{"formula": "Ge3S4Se2", "sg": "P-3m1", "xc": "rVV10", "average volume per atom [Å³/atom]": 21.5}
{"formula": "vacancy-ordered double perovskite cesium hexachlorostannate", "case": "(001) in-plane biaxial strain of +1.2%", "xc": "vdW-DF-cx", "remark": "doubtful", "orientationally averaged effective hole mass (harmonic average) [m_0]": 1.691}
{"formula": "trigonal NbMoS3Se", "sg": "#156", "xc": "rev-vdW-DF2", "calculated electronic band gap [eV]": 0.00}
{"formula": "orthorhombic Ta2O5 (tantalum pentoxide)", "sg": "#65", "case": "-1% uniaxial strain parallel to [010]", "measured": "unstrained Ta2O5 (phase not stated): electronic permittivity = 4.84 (from refractive index squared), refractive index = 2.28 (at 400 nm)", "xc": "PBE", "wavenumber of the lowest-lying optical phonon at the Brillouin zone centre (negative if imaginary) [cm^-1]": -36.33, "mean clamped-ion dielectric constant": 5.464, "orientationally averaged refractive index in the long-wavelength limit": 2.338}
{"formula": "BeZn3Se4", "sg": "R3m", "xc": "PBEsol", "electron effective mass m* [m_0]": 0.12}
{"formula": "PbCdSTe", "sg": "P4/mmm", "xc": "PBE", "lattice parameter along the a axis [Å]": 4.417, "c-axis lattice parameter [Å]": 5.873, "volumetric mass density [g/cc]": 6.946, "mean nearest-neighbour distance [Å]": 2.936, "shortest Cd–neighbor distance in the first coordination shell [Å]": 2.936, "d_max from Cd to its first coordination shell [Å]": 3.123}
{"formula": "orthorhombic FeCo2B", "sg": "#62", "xc": "WC", "remark": "doubtful: it includes the strain energy of another functional's geometry", "formation energy per atom [eV per atom]": -0.23}
{"formula": "tetragonal Sr2TiNbO6", "sg": "#87", "case": "(001) plane strained biaxially by +3%, remaining dimensions unchanged", "xc": "PBE", "D(E) averaged from about 0.2 eV below to about 0.2 eV above E_F [states/eV per atom]": 0.241, "elastic strain energy [meV/atom]": 24.13, "mean in-plane stress σ_∥ (positive = tensile) [GPa]": 9.793}
{"formula": "orthorhombic LiMgN (lithium magnesium nitride)", "sg": "#62", "case": "(100) in-plane biaxial strain of -1.5%", "xc": "PBEsol", "elastic strain energy [meV/atom]": 3.608, "mean in-plane stress σ_∥ (positive = tensile) [GPa]": -3.549}
{"formula": "tetragonal LiNbO3 (lithium niobate)", "sg": "#99", "case": "shear strain of +1.12% between the [001] and [110] directions", "measured": "unstrained LiNbO3 (R3c): band gap = 3.95 eV (optical absorption)", "xc": "GW (G₀W₀@PBE)", "calculated electronic band gap [eV]": 3.38}
{"formula": "cubic TaIr2Ag", "sg": "#225", "xc": "PBE", "remark": "without LO-TO splitting", "highest phonon wavenumber at q = 0 (without LO–TO splitting) [cm^-1]": 189}
{"formula": "rhombohedral VNbSiN", "sg": "#160", "case": "at p = 6 GPa", "xc": "rSCAN", "D(E) averaged from about 0.2 eV below to about 0.2 eV above E_F [states/eV per atom]": 0.921, "mean carrier speed at the Fermi energy [10⁵ m/s]": 3.018}
{"formula": "orthorhombic Mo3ReS8", "sg": "#44", "case": "(010) in-plane biaxial strain of +1.5%", "xc": "rSCAN", "D(E) averaged from about 0.4 eV below to about 0.4 eV above E_F [states/eV per atom]": 0.243}
{"formula": "monoclinic LaLi2GaO4", "sg": "#12", "case": "at p = 10 GPa", "xc": "PBE0@PBE", "calculated electronic band gap [eV]": 4.94}
{"formula": "trigonal NbMoN2", "sg": "#156", "case": "at p = 4 GPa", "xc": "PBE", "ΔV/V_0 [%]": -1.777}
{"formula": "rhombohedral Zr4C3N", "sg": "#166", "case": "(0001) in-plane biaxial strain of -0.75%", "xc": "PBEsol", "D(E) averaged from about 0.2 eV below to about 0.2 eV above E_F [states/eV per atom]": 0.176, "elastic strain energy [meV/atom]": 2.513, "mean in-plane stress σ_∥ (positive = tensile) [GPa]": -4.074}